Calculated properties

PBE run on Ta3NbO10 [Amm2, no. 38] finished: theoretical VBM–CBM gap = 2.62 eV
PBE0@PBE run on orthorhombic magnesium silicon nitride [Pna2_1, no. 33] finished: theoretical VBM–CBM gap = 6.04 eV; vs measured: band gap 5.6 eV (X-ray emission and absorption)
HSE06 run on Cd4Pb2S3Se3 [P3m1, no. 156] finished: theoretical VBM–CBM gap = 1.80 eV
LDA run on bismuth sodium titanate (NaBiTi2O6) [P4mm, no. 99], (001) plane strained biaxially by +0.5% finished: theoretical VBM–CBM gap = 2.20 eV; vs measured: unstrained Bi0.5Na0.5TiO3 (rhombohedral perovskite, R3c): band gap 3.3 eV
LDA run on Pb2SnNbO6 [P4/mmm, no. 123], under 15 GPa pressure finished: theoretical VBM–CBM gap = 0.00 eV
HSE06@PBE run on InB2N3 [Fmm2, no. 42] finished: theoretical VBM–CBM gap = 3.23 eV
PBE run on hexagonal cadmium telluride finished: theoretical VBM–CBM gap = 0.65 eV; vs measured: CdTe (P63mc): band gap 1.47 eV (film, UV-Vis absorption)
GW (G0W0@PBE) run on RbGeBrI2 [Cm, no. 8] finished: theoretical VBM–CBM gap = 1.30 eV
LDA run on YAl3O6 [R3, no. 146], -1.2% [0001] uniaxial strain finished: theoretical VBM–CBM gap = 5.09 eV
HSEsol run on TiPtSi [Pnma, no. 62] finished: theoretical VBM–CBM gap = 0.00 eV
LDA run on ZrGeSi4N8 [Pm], +1% uniaxial strain along [001] finished: theoretical VBM–CBM gap = 2.27 eV
PBE0 run on MgCdTe2 [I-42d, no. 122], +3% axial strain along [001] at fixed cross-section finished: theoretical VBM–CBM gap = 2.88 eV
AM05 run on CuGaBTe4 [I-4, no. 82], -2% [001] uniaxial strain finished: theoretical VBM–CBM gap = 0.00 eV
LDA run on ScCo4Al8 [I4/mmm, no. 139], (110) plane strained biaxially by +1.6% finished: theoretical VBM–CBM gap = 0.00 eV
PBE run on Sn2GeSiO8 [I-4, no. 82] finished: theoretical VBM–CBM gap = 1.33 eV
HSE06@PBE run on In3AlGaAs5 [Cm], +1% uniaxial strain along [010] finished: theoretical VBM–CBM gap = 0.81 eV
HSE06 run on wurtzite InN [P63mc] finished: theoretical VBM–CBM gap = 0.83 eV; vs measured: band gap 0.7 eV (photoluminescence)
PBE run on platinum dialuminide (PtAl2) [I4/mcm, no. 140] finished: theoretical VBM–CBM gap = 0.00 eV; vs measured: PtAl2 (Fm-3m): band gap 0 eV (a metal, no gap)
HSE06@PBE run on Pb2HfZrO6 [P4/mmm, no. 123] finished: theoretical VBM–CBM gap = 3.51 eV
HSE06 run on HfSnO4 [Cmmm, no. 65] finished: theoretical VBM–CBM gap = 3.78 eV
HSE06@PBE run on ZrSSe, sheet, +1.5% biaxial strain in its plane finished: theoretical VBM–CBM gap = 1.92 eV
PBEsol run on Al4PAs3 [R3m, no. 160], (0001) plane strained biaxially by +3% finished: theoretical VBM–CBM gap = 1.17 eV
HSE06 run on B3P2Sb [Cmc21], on the lattice of B3P2As finished: theoretical VBM–CBM gap = 0.82 eV
LDA run on Ba2LaAl3O9 [P-3m1, no. 164], cell parameters taken from Ba2LaFe3O9 finished: theoretical VBM–CBM gap = 0.00 eV